Formula  Space group  Case  measured  Functional  Calculated VBM–CBM gap [eV]
intermetallic Mg<sub>4</sub>La<sub>2</sub>NiAu (110) surface  #38  9.7 Å thin film  -  HSE  0.00
intermetallic CaIrGa<sub>6</sub>  #123  -  -  r²SCAN  0.00
lead cadmium tin telluride (Pb<sub>2</sub>CdSnTe<sub>4</sub>)  #99  -  -  DFT-LDA  0.00
calcium zinc germanide (CaZnGe)  #194  -  -  HSE  0.00
Sr5V4O15  P-3m1  -  -  TASK  1.93
intermetallic AuIn<sub>3</sub>  -  thin film exposing the (100) face, roughly 10 Å in thickness, outermost In sites occupied by Sn  -  HSE  0.00
BiTe2  C2/m  sheet, 1 layer  -  rVV10  0.61
MoSTe  Pmmn  sheet, 2 layers  -  MS-PBEl  1.13
intermetallic LaPdBi<sub>2</sub> (100) surface  #129  9.3 Å thin film  -  HSE  0.00
Cs<sub>2</sub>TeCl<sub>4</sub>I<sub>2</sub> (101) surface  #139  12.5 Å thin film  -  HSE  2.76
intermetallic TiCoAl<sub>2</sub> (11-20) surface  #166  5.5 Å thin film  -  r2SCAN+rVV10  0.00
intermetallic Hf<sub>2</sub>CuGa (110) surface  #225  9.2 Å thin film  -  HSE  0.00
intermetallic La<sub>3</sub>LuCo<sub>2</sub>Sn<sub>5</sub>  #8  -  -  HSE  0.00
intermetallic RuFeIr<sub>3</sub>  #12  -  -  HSEsol  0.00
Janus SnSSe  #156  isolated sheet, 3 monolayers  SnSSe (alloy, P-3m1): band gap = 1.59 eV (nanostructure, diffuse reflectance)  GLLB-SC  1.40
α-zirconium nitride chloride  #59  isolated sheet, thickness 1 layer  bulk ZrNCl (R-3m): band gap = 3.0 eV  HSE06+D3(BJ)  2.94
CsCl-type CaPd  Pm-3m  (110) surface, 14.7 Å film  -  r²SCAN  0.00
GeS  Amm2  -  GeS (orthorhombic layered, Pnma): band gap = 1.69 eV (80 K, optical absorption)  rev-vdW-DF2  0.00
Sr₂HfBiO₆  C2/m  -  -  DFT-LDA  0.00
intermetallic Ca<sub>3</sub>Co<sub>4</sub>Ga<sub>2</sub> (010) surface  #12  6.1 Å thin film  -  HSE  0.00
intermetallic TaRuCo<sub>2</sub> (100) surface  #139  7.4 Å thin film  -  v2-sregTM  0.00
Ti<sub>3</sub>NbC<sub>2</sub>N<sub>2</sub> (11-20) surface  #160  7.6 Å thin film  -  r2SCAN+rVV10  0.00
Pb8Mg2Te5SSe4  Amm2  -  -  GW (G₀W₀@r2SCAN)  0.77
Ba<sub>2</sub>Sc<sub>2</sub>CuAgSe<sub>6</sub>  #6  -  -  SCAN+rVV10  0.77
intermetallic CoPt<sub>3</sub>Ni<sub>3</sub>  -  thin film exposing the (010) face, ca. 7 Å thick, in the ordered crystal's own setting  -  HSE  0.00
intermetallic IrPdCuGa (110) surface  #216  10.6 Å thin film  -  GGA-PBEsol  0.00
intermetallic YScPt<sub>2</sub> (110) surface  #225  9.5 Å thin film  -  HSE  0.00
scandium(III) selenide  #166  -  Sc2Se3 (Fddd): band gap = 2.13 eV  HSE06+D3  2.11
intermetallic LaPtGa<sub>2</sub>Al (100) surface  #44  17.0 Å thin film  -  rev-vdW-DF2  0.00
YTi2S4I  P4/mmm  (101) surface, 4.1 Å film  -  r²SCAN  0.00
cadmium mercury zinc sulfide (Cd<sub>2</sub>Hg<sub>2</sub>ZnS<sub>5</sub>)  #8  -  -  HSE  1.48
hafnium vanadium selenide (HfVSe<sub>4</sub>)  #11  isolated sheet, 2 monolayers  -  HSE06+D3(BJ)  0.00